We ran r²SCAN on ordered Sn0.25Si0.75 (R3m) and found that its formation energy is 0.14 eV per atom.
When CdS (F-43m) is measured, the formation enthalpy is -148 kJ/mol (give or take 0.022, at 298 K, by oxide melt solution calorimetry). When cubic CdS (F-43m) is calculated with PW91 (remark: doubtful: it includes the strain energy of another functional's geometry), the formation energy is -0.65 eV per atom.
We ran PBEsol on Mg2Ti3O8 (C2/m) (remark: doubtful: it includes the strain energy of another functional's geometry) and found that its formation energy is -3.04 eV per atom.
We ran PBE+D3(BJ) on Mg3La3Tl2Ga (P-6) (remark: doubtful: it includes the strain energy of another functional's geometry) and found that its formation energy is -0.42 eV per atom.
We ran PET-MAD-S 1.6 (machine-learned potential) on Mg4SeSTe2 (Pm) and found that its formation energy is -1.29 eV per atom.
Experimentally, SrTiO3 (perovskite, Pm-3m) has a formation enthalpy of -1653 kJ/mol, or -3.427 eV/atom (galvanic cell measurements). When SrTiO3 (P4/mbm) is calculated with WC (remark: doubtful: it includes the strain energy of another functional's geometry), the formation energy is -3.27 eV per atom.
When Sn3S2Se4 (R3) is calculated with PBE (remark: doubtful: it includes the strain energy of another functional's geometry), the formation energy is -0.34 eV per atom.
We ran rSCAN on AlIn3BP5 (Cm) (remark: doubtful: it includes the strain energy of another functional's geometry) and found that its formation energy is -0.30 eV per atom.
We ran r2SCAN+rVV10 on an atomically thin sheet of Sn2BiNbO6 (R3) (1 monolayer) and found that its formation energy is -1.81 eV per atom.
We ran SCAN on Si7GeC3Sn3 (Cm) (remark: doubtful: it includes the strain energy of another functional's geometry) and found that its formation energy is 0.52 eV per atom.
Experiment gives MgGeO3 (phase not stated) a formation enthalpy of -1208.3 kJ/mol (298 K). We ran PBE on clinopyroxene MgGeO3 and found that its formation energy is -2.13 eV per atom.
We ran LDA on an atomically thin sheet of Zn2NCl (P3m1) (1 monolayer) (remark: doubtful: it includes the strain energy of another functional's geometry) and found that its formation energy is -0.41 eV per atom.
We ran PET-OMat-S+D3(BJ) (machine-learned potential) on Bi7SbTe12 (R3m) and found that its formation energy is -0.21 eV per atom.
When ordered Ge1.5Si1.5N4 (R-3m) is calculated with SevenNet-0 (machine-learned potential), the formation energy is -0.50 eV per atom.
When Pb2Si4C5Ge (Pm) is calculated with revTPSS (remark: doubtful: it includes the strain energy of another functional's geometry), the formation energy is 0.44 eV per atom.
We ran PBEsol on Ir9Ag2Cu (Pm) and found that its formation energy is 0.19 eV per atom.
We ran LDA on Mg2PCl (P-6m2) (remark: doubtful: it includes the strain energy of another functional's geometry) and found that its formation energy is -0.95 eV per atom.
When InS (Pnnm) is measured, the formation enthalpy is -33.6 kcal/mol (298 K, combustion calorimetry). When orthorhombic InS (Pnnm) is calculated with r²SCAN, the formation energy is -0.70 eV per atom.
When LiSi2N3 (Cmc21) is calculated with LDA (remark: doubtful: it includes the strain energy of another functional's geometry), the formation energy is -1.53 eV per atom.
We ran SevenNet-0 (machine-learned potential) on NaBiO2 (P21/m) and found that its formation energy is -1.30 eV per atom.
When In2GaAs3 (P3m1) is calculated with PBEsol, the formation energy is -0.21 eV per atom.
When Ti3Zr2N5 (C2/m) is calculated with PET-OMat-S (machine-learned potential), the formation energy is -1.74 eV per atom.
Experiment gives InTe (I4/mcm) a formation enthalpy of -71.2 kJ/mol (298.15 K, direct synthesis in a calorimetric bomb). We ran LDA on tetragonal InTe (I4/mcm) (remark: doubtful: it includes the strain energy of another functional's geometry) and found that its formation energy is -0.19 eV per atom.
We ran MACE-MPA-0 (machine-learned potential) on Mg2Zn5CdO8 (P1) and found that its formation energy is -1.81 eV per atom.